DFT results

Compound; Symmetry; System; experiment; Functional; Remark; Result
antiperovskite Sr₃NSb; Pm3̄m, cubic; -; -; PET-OMAD-S (machine-learned potential); -; cell volume per atom 27.0 Å^3/atom
CdZn₃Se₃Te; Pmm2, orthorhombic; -; -; HSE06; -; theoretical band-gap energy 1.74 eV
Ga2AlP2N; Imm2; -; -; BEEF-vdW; -; harmonic mean of the directional hole effective masses 0.473 m_e
Sr₂SeF₂; I4/mmm, tetragonal; -; -; PET-MAD-S 1.6+D3(BJ) (machine-learned potential); without LO-TO splitting; maximum zone-center phonon frequency (no LO-TO splitting) 330 1/cm
IrIn6; P4/mmm; -3% biaxial strain in the (001) plane; -; HSE06; doubtful; strain-induced change in total energy 14.22 meV/atom
Cd₃AsClI₂; Pm, monoclinic; lattice fixed to that of Cd₃SbClI₂; -; HSE06; -; "mean NN distance 2.710 angstrom; average nearest-neighbor distance at the 4-coordinate As site 2.625 angstrom"
AuSn₂; Pnnm, orthorhombic; +1.5% isotropic strain within the (010) plane; unstrained AuSn2 (Pbca): volume = 23.72 Å³/atom (diffraction); HSE06; -; cell volume per atom 25.8 Å^3/atom
AlGaNb2O8; Cm; -; -; PBEsol; -; theoretical minimum direct band gap 3.816 eV
KYLuF₇; Amm2, orthorhombic; -; -; DD-PBE0; -; theoretical band-gap energy 12.03 eV
CdMgPt₂Al; I4̄m2, tetragonal; -; -; SevenNet-0 (machine-learned potential); -; cell volume per atom 19.2 Å^3/atom
LaPtSn; P6̄m2, hexagonal; -; LaPtSn (Pnma): volume = 23.63 Å³/atom (diffraction); rMS-RPBEl; -; cell volume per atom 24.8 Å^3/atom
VPdS₂; R3̄m, rhombohedral; -; -; PBEsol; -; incompressibility 130 GPa